First-principles data

## rhombohedral perovskite lanthanum gallium oxide
SevenNet-l3i5 (machine-learned potential) results
average volume per atom: 12 Å³/atom
measured: volume 11.91 Å³/atom (diffraction)

## Zr7Mo (#123)
SevenNet-0 (machine-learned potential) results
average volume per atom: 23 Å³/atom

## BaPbAl4S8 (#89), +1.5% (100) biaxial strain
MACE-MPA-0 (machine-learned potential) results
average volume per atom: 25 Å³/atom

## HgBi2 (#164)
r2SCAN results
remark: doubtful: it relaxed to a cell whose proportions differ from the given one's by over 8%
average volume per atom: 34 Å³/atom

## Ta4V5 (#164)
SevenNet-0 (machine-learned potential) results
average volume per atom: 16 Å³/atom

## V2PtAuNi8 (P-4m2)
MACE-MPA-0 (machine-learned potential) results
average volume per atom: 12 Å³/atom

## zinc metasilicate (#72), +2% [001] uniaxial strain
MS1 results
average volume per atom: 14 Å³/atom
measured: unstrained ZnSiO3 (C2/c): volume 11.05 Å³/atom (diffraction)

## CrSn (#198)
PBEsol results
remark: not the ground state
average volume per atom: 17 Å³/atom

## IrGe4 (#152), -1.5% (0001) biaxial strain
PBEsol results
average volume per atom: 17 Å³/atom

## CuIn4GaO8 (#216)
PBEsol results
average volume per atom: 13 Å³/atom

## NbPtSe2Te2 (P-3m1)
rev-vdW-DF2 results
average volume per atom: 24 Å³/atom

## BaIn (P-1)
PET-OMat-S (machine-learned potential) results
average volume per atom: 39 Å³/atom

## SrSiOSe2 (#19)
PBEsol results
average volume per atom: 23 Å³/atom

## SbInPAs (#160)
rev-vdW-DF2 results
average volume per atom: 30 Å³/atom

## Y3InN2 (#194), 4 GPa
TM results
average volume per atom: 18 Å³/atom

## Hf2Ir2CoNiAl2 (#115), -1% [100] uniaxial strain
r2SCAN results
average volume per atom: 15 Å³/atom

## CaZnSe2 (#122)
WC results
average volume per atom: 25 Å³/atom

## zinc germanium diphosphide (#31)
AM05 results
average volume per atom: 20 Å³/atom
measured: ZnGeP2 (I-42d): volume 20.05 Å³/atom (diffraction)

## CaTiCl6 (#166)
PBEsol results
average volume per atom: 36 Å³/atom

## Ca2Si3O8 (#12), -0.5% (001) biaxial strain
HSE06 results
average volume per atom: 10 Å³/atom

## Al5N2Sb3 (#8)
r2SCAN results
average volume per atom: 20 Å³/atom

## Fr2NiH4 (#139), 3 GPa
PET-MAD-S 1.6 (machine-learned potential) results
average volume per atom: 22 Å³/atom

## ZnRhTe (#216), -1.2% (110) biaxial strain
PBEsol results
average volume per atom: 19 Å³/atom

## Zr2WTi2C5 (#166), 8 GPa
PBEsol results
average volume per atom: 11 Å³/atom